Simulation summary

- Rb2TlCd2F7 (I4/mmm): DFT (r2SCAN) V$_{zz}$(Cd) -1.81 ×10²¹ V/m², (V$_{xx}$ − V$_{yy}$)/V$_{zz}$ at the Cd site 0.00
- cobalt trifluoride (CoF$_{3}$) (C2/c): r²SCAN+U volume per atom 12.0 Å³/atom; vs experiment: CoF3 (R-3c): volume 12.09 Å³/atom (diffraction)
- CsPbVI$_{6}$ (cesium lead vanadium iodide) (P1): r²SCAN+U+rVV10 effective hole mass 23° away from the [01−1] direction 1.9 m_0, effective hole mass 15° away from the [1−1−1] direction 2.9 m_0, effective hole mass 3° away from the [110] direction 4.4 m_0
- Cs$_{2}$LiPa$_{2}$Se$_{6}$ (cesium lithium protactinium selenide) (C2/m): r²SCAN+rVV10 shifted to the HSE06 gap long-wavelength refractive index 2.47, optical dielectric constant 6.09, refractive index at 589 nm 2.35, long-wavelength Δn 0.619, birefringence Δn at 589 nm 0.437, direct absorption edge (α = 1 μm⁻¹) 1.07 eV
- YZn$_{5}$ intermetallic (P6/mmm): DFT (r2SCAN) Fermi-level DOS projected onto Y 4d orbitals (per eV per Y atom) 1.16, Fermi-level DOS projected onto Zn 3d orbitals (per eV per Zn atom) 0.009
- rhenium tetraphosphide (ReP$_{4}$) (Pbca): hybrid DFT (HSE06) calculated E$_{g}$ 1.43 eV
- Cd1 H1 I1 S1 (Pmn2$_{1}$): r²SCAN+rVV10 electron m* (∥ a) 0.25 m_0, electron effective mass along the b axis 0.29 m_0, electron effective mass along the c axis 0.34 m_0
- V$_{5}$Fe$_{6}$Zn intermetallic (Immm): DFT (r2SCAN) K$_{0}$ 127 GPa